compound & space group & case & method & remark & result & experimental value \\
\hline
Ag2 Ba1 Sn3 & P6/mmm, hexagonal & - & RPA@r²SCAN & doubtful: it includes the strain energy of another functional's geometry & formation energy from the elements -0.29 eV per atom & - \\
Br1 In1 S1 & C2/m, monoclinic & - & LDA & - & calculated energy band gap 1.72 eV & - \\
As1 Ga2 In1 N2 & Imm2, orthorhombic & - & PET-OMAD-S (machine-learned potential) & - & Hill shear modulus 45.24 GPa; polycrystalline Young's modulus (Hill) 119.8 GPa; Voigt-Reuss-Hill Poisson ratio ν$_{VRH}$ 0.324; isotropic aggregate V$_P$ 5.221 km/s; transverse elastic wave velocity in the polycrystal 2.666 km/s; Debye temperature from elastic constants 356.4 K & - \\
Al2 C2 Hf1 Sc3 & P3m1, trigonal & - & r2SCAN & - & D$_{calc}$ 4.693 g/cm³; mean NN distance 2.466 Å; length of lattice vector a 3.284 Å; c 14.83 Å; average distance from the Al site to its 12 nearest neighbors 3.195 Å & - \\
Ba1 O4 Sr1 & C2/m, monoclinic & - & WC & - & formation energy from the elements -2.12 eV per atom & - \\
cooperite (PtS) & - & - & GFN1-xTB (tight binding) & doubtful: it relaxed to a cell whose proportions differ from the given one's by over 8% & mean atomic volume 18.6 Å³ per atom & volume = 18.36 Å³/atom (diffraction) \\
Mg2 N2 Zn1 & I4/mmm, tetragonal & at 8 GPa & PBEsol & - & calculated smallest valence-to-conduction band gap at the same k-point 0.295 eV & - \\
Co1 Ga1 Mo1 Rh5 & Pmmm, orthorhombic & - & PET-OMat-S (machine-learned potential) & - & formation energy from the elements -0.26 eV per atom & - \\
ZnAlPS & R3m & - & PBEsol & - & mean atomic volume 19.8 Å³ per atom & - \\
Ag1 Cu1 Pt1 Sb1 & F$\bar{4}$3m, cubic & - & LAK & - & DOS near E$_F$ (about ±0.2 eV) 0.298 states/eV per atom; ⟨v$_F$⟩ 7.744 10⁵ m/s & - \\
MgYCu2 & Fm-3m & - & revTPSS & - & mean atomic volume 17.8 Å³ per atom & - \\
Ni1 Sn1 & P6$_3$/mmc, hexagonal & +1.5% strain along [0001], no Poisson relaxation & r2SCAN & without LO-TO splitting & highest optical phonon frequency at Γ 242 cm-1 & - \\
C1 Mo1 N1 Nb1 & R3m, rhombohedral & at 2.5 GPa & PBEsol & - & DOS near E$_F$ (about ±0.2 eV) 0.395 states/eV per atom; ⟨v$_F$⟩ 5.236 10⁵ m/s & - \\
B2 O6 Pt1 Sr1 & R$\bar{3}$, rhombohedral & (11$\bar{2}$0) plane strained biaxially by +3%, remaining dimensions unchanged & PBEsol & - & strain energy per atom 16.50 meV atom⁻¹; mean in-plane stress σ$_∥$ (positive = tensile) 7.175 GPa & - \\
In1 Ir2 Zr1 & Fm$\bar{3}$m, cubic & - & r²SCAN+rVV10 & - & formation energy from the elements -0.66 eV per atom & - \\
LiHg2BSe4 & I-4 & - & r2SCAN & - & mean atomic volume 23.1 Å³ per atom & - \\
Mg1 S2 Zn1 & I4$_1$/amd, tetragonal & - & r2SCAN & - & D$_{calc}$ 3.781 g/cm³; mean NN distance 2.522 Å; length of lattice vector a 5.144 Å; c 10.21 Å; average distance from the Zn site to its 6 nearest neighbors 2.550 Å & - \\
Mg2ScAg & F-43m & - & MACE-MPA-0 (machine-learned potential) & - & formation energy from the elements -0.15 eV per atom & - \\
Ca3La2 & R-3m & at 8 GPa & HISS & - & mean atomic volume 32.9 Å³ per atom & - \\
Bi1 O5 P1 & C2/c, monoclinic & - & r2SCAN & - & lowest zone-centre optic mode frequency (negative when imaginary) 72.60 cm-1; ⟨ε$_∞$⟩ 4.091; polarization-averaged long-wavelength refractive index 2.023 & - \\
Pt1 Te5 & P2/m, monoclinic & - & PBEsol & - & mean atomic volume 28.2 Å³ per atom & - \\
GeMo3C3Sn & Amm2 & - & BEEF-vdW & - & mean atomic volume 16.2 Å³ per atom & - \\
Hg5 Pb1 S2 Te4 & P3m1, trigonal & - & PBEsol & - & mean atomic volume 32.8 Å³ per atom & - \\
Ag1 Cs1 K1 Sb1 & Ama2, orthorhombic & - & PET-OMAD-S (machine-learned potential) & - & formation energy from the elements -0.36 eV per atom & - \\
Ge1 N8 Si5 & F$\bar{4}$3m, cubic & - & r2SCAN & without LO-TO splitting & highest optical phonon frequency at Γ 989 cm-1 & - \\
Cs1 I6 La1 Rb2 & R3, rhombohedral & - & rev-vdW-DF2 & doubtful & hole effective mass (harmonic mean over directions) 1.231 m_0 & - \\
Hg1 Mg3 Se1 Te3 & Amm2, orthorhombic & - & MS0 & - & calculated energy band gap 1.28 eV & - \\
Ac2 O3 & P$\bar{3}$m1, trigonal & at 16 GPa & PET-OMat-S+D3(BJ) (machine-learned potential) & - & mean atomic volume 15.4 Å³ per atom & Ac2 O3 (P-3m1) at ambient pressure: volume = 18.16 Å³/atom (diffraction) \\
As3 In5 Sb2 & I$\bar{4}$m2, tetragonal & - & revPBE0 & - & calculated energy band gap 0.62 eV & InAs0.6Sb0.4 (random alloy without CuPt ordering, F-43m): band gap = 0.12 eV (film, 13 K, photoluminescence) \\
C4 Hf3 Ti1 & Pm$\bar{3}$m, cubic & - & HSE03 & - & mean atomic volume 11.9 Å³ per atom & - \\
Pt2 Y1 Zn1 & P4/mmm, tetragonal & - & PET-OMat-S (machine-learned potential) & - & elastic modulus C$_{44}$ 27.36 GPa; Voigt-Reuss-Hill Poisson ratio ν$_{VRH}$ 0.402; isotropic aggregate V$_P$ 3.545 km/s; transverse elastic wave velocity in the polycrystal 1.437 km/s; Debye temperature from elastic constants 185.1 K & - \\
La2Ag4ZnIn3 & Amm2 & - & PET-OMAD-S (machine-learned potential) & doubtful: the cell and its end members may not have kept one structure & mixing energy relative to LaAg$_2$Zn$_2$ and LaAg$_2$In$_2$ in the I4/mmm structure -8.013 meV atom⁻¹ & - \\